Calculations on tetragonal Ca<sub>2</sub>La<sub>2</sub>In<sub>2</sub>N (I4/mmm) with HSE yield a net spin moment of 0.00 Bohr magnetons per atom.

Calculations on Ba3Cd2Sb4 (C2/m) with r²SCAN yield a formation enthalpy of -0.97 eV/atom.

With r²SCAN+rVV10, we obtain for monoclinic Ba<sub>2</sub>SiTe<sub>4</sub> (P2<sub>1</sub>/m) an elastic shear modulus of 12 GPa and an E of 31 GPa.

With r²SCAN, we obtain for orthorhombic Y<sub>5</sub>Al<sub>2</sub>Te<sub>2</sub> (Cmce) a bulk elastic modulus of 63 GPa.

With r²SCAN, we obtain for tetragonal MnGaGe (P4/nmm) a middle principal plasma frequency normalised by the highest of 1, an α<sub>sol</sub> (flat surface) of 43 %, a visible light transmission (VLT) at 10 nm film thickness of 23 %, a plasmonic FOM (−Re ε/Im ε) at 633 nm of 0.00, a reflectance at 633 nm of 52 % and a polarised reflectance contrast ΔR at 633 nm of 6 points.

With r²SCAN, from the Fermi surface, we obtain for monoclinic Ti<sub>2</sub>W<sub>2</sub>C<sub>3</sub> (C2/m) an average plasma frequency ω<sub>p</sub> of 4.10 eV.

Calculations on monoclinic Li<sub>9</sub>BaZn<sub>3</sub> (C2/m) with r²SCAN yield a V/N of 20.4 Å³ per atom.

With GGA-PBEsol, we obtain for monoclinic Nd<sub>2</sub>IrAg (P2<sub>1</sub>/m) a crystallographic density D<sub>x</sub> of 10.22 g/cm^3, an E<sub>hull</sub> (compound itself excluded from the hull) of -2 meV atom⁻¹ and a density of states at the Fermi level of 0.67 per eV per atom.

With r²SCAN, we obtain for rhombohedral Fe<sub>4</sub>CoAl<sub>2</sub> (R-3m) a V/N of 11.9 Å³ per atom.

With Meep, on r²SCAN+rVV10 with the gap of HSE06, we obtain for zinc-blende GaSb (F-43m) an extinction ratio of the wire-grid polariser at a wavelength of 193 nm of 14.2 dB and a wire-grid polarizer transmittance at 193 nm of 33 %.

With HSE, we obtain for monoclinic Dy<sub>3</sub>GaTe<sub>2</sub> (C2/m) (remark: 4f levels left out) a theoretical E<sub>g</sub> of 0.00 eV.

Calculations on hexagonal U<sub>2</sub>Ir<sub>3</sub>Ga (P6<sub>3</sub>/mmc) with r²SCAN yield an elastic shear modulus of 74 GPa and an E of 197 GPa.

With r²SCAN, from the optical spectrum, we obtain for Sr2Zn3Ge (Pmm2) (wavelength: 1000, thickness: 10) a Drude plasma frequency of 4.07 eV.

Calculations on a (100) slab of orthorhombic PrAuTe<sub>2</sub> (Pbcm) with r²SCAN+rVV10 yield a surface energy of 0.61 J/m^2.

Calculations on orthorhombic TiGaGe (Cmcm) with r²SCAN+rVV10 yield a middle principal plasma frequency normalised by the highest of 0.99, an α<sub>sol</sub> (flat surface) of 45 %, a visible light transmission (VLT) at 10 nm film thickness of 18 %, a plasmonic FOM (−Re ε/Im ε) at 633 nm of 0.00, a reflectance at 633 nm of 51 % and a polarised reflectance contrast ΔR at 633 nm of 12 points.

With r²SCAN+rVV10, we obtain for orthorhombic Cu<sub>2</sub>ZnSiS<sub>4</sub> a bulk elastic modulus of 90 GPa.

With r²SCAN, we obtain for HfMnCo4 (F-43m) a net spin moment of 1.58 Bohr magnetons per atom.

With r²SCAN, we obtain for trigonal In<sub>7</sub>Pb<sub>2</sub> (P-31m) a formation enthalpy of 0.01 eV/atom.

With r²SCAN, we obtain for padmaite (BiPdSe) a V/N of 22.9 Å³ per atom.

Calculations on rhombohedral KGdS<sub>2</sub> (R-3m) with HSE yield a theoretical minimum direct band gap of 3.26 eV. In the lab, KGdS2 (R-3m) shows a band gap of 3.76 eV (doped, band edge in photoluminescence excitation).

With r²SCAN, we obtain for orthorhombic LiInSe<sub>2</sub> a crystallographic density D<sub>x</sub> of 4.40 g/cm^3, an E<sub>hull</sub> (compound itself excluded from the hull) of -72 meV atom⁻¹ and a cohesive energy E<sub>c</sub> of 3.31 eV/atom. Experiment gives it a density of 4.47 g/cm³ (orthorhombic).

With r²SCAN, we obtain for a (10-14) slab of rhombohedral TiWC<sub>2</sub> (R-3m) a WF of 3.78 eV.

Calculations on cubic Hg<sub>3</sub>BeSe<sub>4</sub> (P-43m) with r²SCAN+rVV10 yield a formation enthalpy of -0.37 eV/atom.

Calculations on a (10-10) slab of Hf<sub>2</sub>SnC MAX phase (P6<sub>3</sub>/mmc) with r²SCAN yield a WF of 3.75 eV.